DFT results

W2VGe2Si4 (C2/m) was studied in r2SCAN, where its formation energy from the elements equals -0.20 eV per atom.

Within PBE, Gd2CuO4 (I4/mmm) (remark: doubtful) is found to have an electronic density of states near the Fermi level (within about 0.2 eV) of 0.109 states/eV per atom and a spin polarisation near the Fermi level of 8.87 %.

Within r2SCAN, In5AlP4As2 (P3m1) (-1% biaxial strain in the (0001) plane) is found to have a unit cell dimension a of 4.121 Å, a length of lattice vector c of 20.64 Å, a D_calc of 4.784 g/cm³, a mean nearest-neighbour (NN) spacing of 2.513 Å, a shortest bond length from Al to its first coordination sphere of 2.371 Å and a longest Al–neighbour distance in the first coordination sphere of 2.501 Å.

Within PBEsol, Ga2YBN4 (Cm) is found to have a D_calc of 5.405 g/cm³, a mean nearest-neighbour (NN) spacing of 1.794 Å, a unit cell dimension a of 11.63 Å, a b of 3.144 Å, a length of lattice vector c of 5.479 Å and a lattice angle β of the conventional cell of 115.2 °.

Within PBE+D3(BJ), W4S7Se (P3m1) (+2.4% biaxial strain in the (0001) plane, other dimensions held) (remark: without LO-TO splitting) is found to have an ω_max(Γ) of 422 cm^-1.

Within mBJ, Rb2KAsF6 (Fm-3m) is found to have a hole eff. mass (directional harmonic avg.) of 2.801 m_0.

Within PET-OMAD-S (machine-learned potential), NbSiC2 (P3m1) (+1% uniaxial strain along [11-20]) is found to have a mean atomic volume of 12.2 Å³ per atom.

Within PET-OMat-S (machine-learned potential), Au3CuNi2Sn2 (Amm2) (-2.4% uniaxial strain along [100]) is found to have a mean atomic volume of 17.2 Å³ per atom.

Within PBE, Co2PdPtCu4 (P4mm) is found to have a formation energy from the elements of 0.03 eV per atom.

Within PBEsol, TiNiGe2 (Pmn21) (-0.75% biaxial strain in the (001) plane) is found to have an electronic density of states near the Fermi level (within about 0.2 eV) of 0.420 states/eV per atom, a ΔE vs. the undeformed cell of 1.398 meV/atom and a mean in-plane stress σ_∥ (positive = tensile) of -2.000 GPa.

When unstrained Si3N4 (P63/m) is measured, the volume is 10.40 Å³/atom (295 K, diffraction). Within PBEsol, willemite-II trisilicon tetranitride (-2.4% biaxial strain in the (111) plane) is found to have a mean atomic volume of 9.3 Å³ per atom.

Experimentally, GaPO4 (P3121) has a formation enthalpy of -1413 kJ/mol (trigonal). Within r2SCAN, α-gallium orthophosphate (P3121) (remark: doubtful: it includes the strain energy of another functional's geometry) is found to have a formation energy from the elements of -2.35 eV per atom.

ZrTiC2 (C2/m) was studied in PET-OMAD-S (machine-learned potential), where its shear modulus (VRH average) equals 153.3 GPa, its VRH-averaged elastic modulus E equals 375.5 GPa, its ν (Hill average) equals 0.224, its speed of sound (longitudinal, polycrystalline) equals 8.507 km/s, its transverse wave speed c_T in a polycrystalline solid equals 5.071 km/s and its elastic-constant Debye temperature T_D equals 743.5 K.

Within PBEsol, Au5In (Pmm2) is found to have an electronic density of states near the Fermi level (within about 0.4 eV) of 0.309 states/eV per atom.

Within PBEsol, Zn6S2Se3Te (P3m1) (+3% shear strain between [0001] and [1-100]) is found to have a ΔE vs. the undeformed cell of 1.457 meV/atom and a stress in shear of 0.693 GPa.

Ge4SSe3 (Pmm2) (at 1.5 GPa) was studied in r2SCAN, where its computed E_g (direct) equals 0.733 eV.

Within Stillinger-Weber (force field), CdZnSSe (Pmm2) (+1.5% biaxial strain in the (100) plane) is found to have a ΔE vs. the undeformed cell of 4.144 meV/atom and a mean in-plane stress σ_∥ (positive = tensile) of 1.841 GPa.

Within PBEsol, BaCaNb2O6 (P4/mmm) (+1.5% uniaxial strain along [100]) is found to have a mean atomic volume of 13.2 Å³ per atom.

Within r2SCAN, LaYAl2O6 (I-42m) (-3.6% uniaxial strain along [100]) is found to have a computed E_g (direct) of 3.925 eV.

Within LDA (VWN), GaAlN2 (R3m) is found to have a computed E_g (direct) of 2.549 eV.

Al3AsSb2 (P3m1) (-1% biaxial strain in the (10-10) plane) was studied in PBEsol, where its length of lattice vector c equals 10.31 Å, its D_calc equals 4.126 g/cm³, its mean nearest-neighbour (NN) spacing equals 2.552 Å, its shortest bond length from Sb to its first coordination sphere equals 2.619 Å, its longest Sb–neighbour distance in the first coordination sphere equals 2.649 Å and its out-of-plane strain ε_⊥ for the (10-10) orientation equals 0.716 %.

Within PBE, Cs6Cr2O5 (Cm) (-0.5% uniaxial strain along [100]) is found to have a net magnetic moment μ of 0.31 μ_B/atom.

Within PBE, HgZn3S4 (P3m1) (+1.5% biaxial strain in the (0001) plane) is found to have an out-of-plane strain ε_⊥ for the (0001) orientation of -0.946 %.

MgAu2SnS4 (I-4) was studied in r2SCAN (remark: doubtful: it includes the strain energy of another functional's geometry), where its formation energy from the elements equals -0.50 eV per atom.

Y2PTe2S (P-3m1) (at 2 GPa) was studied in PBE, where its mean atomic volume equals 23.9 Å³ per atom.

Within r2SCAN, HfTi3Si4 (Pm) is found to have a mean atomic volume of 15.3 Å³ per atom.

WTiO4 (Cmmm) was studied in PBE, where its longest W–neighbour distance in the first coordination sphere equals 2.035 Å.

Ti3Sn (Pm-3m) (+1.5% uniaxial strain along [001], other dimensions held) was studied in PBE, where its electronic density of states near the Fermi level (within about 0.2 eV) equals 1.446 states/eV per atom, its mean magnitude of the group velocity on the Fermi surface equals 1.800 10⁵ m/s, its ΔE vs. the undeformed cell equals 1.216 meV/atom and its σ (uniaxial, tension positive) equals 1.874 GPa.

wurtzite aluminium antimonide (-1.5% biaxial strain in the (10-10) plane) was studied in PET-MAD-S 1.6+D3(BJ) (machine-learned potential), where its lowest q = 0 optical phonon frequency ν_opt (minus sign if imaginary) equals 45.94 cm^-1.

Within r2SCAN, MgZnSn4O10 (Amm2) (+2% biaxial strain in the (001) plane) is found to have a longest Zn–neighbour distance in the first coordination sphere of 2.386 Å and an out-of-plane strain ε_⊥ for the (001) orientation of -1.493 %.

BaSrHf2O6 (Pmm2) (at 3 GPa) was studied in PBEsol, where its unit cell dimension a equals 4.098 Å, its b equals 8.195 Å, its length of lattice vector c equals 4.098 Å, its D_calc equals 8.178 g/cm³ and its mean nearest-neighbour (NN) spacing equals 2.210 Å.

BaSrZr2O6 (Fm-3m) (-2.4% biaxial strain in the (001) plane) was studied in LDA (remark: doubtful), where its hole eff. mass (directional harmonic avg.) equals 1.191 m_0.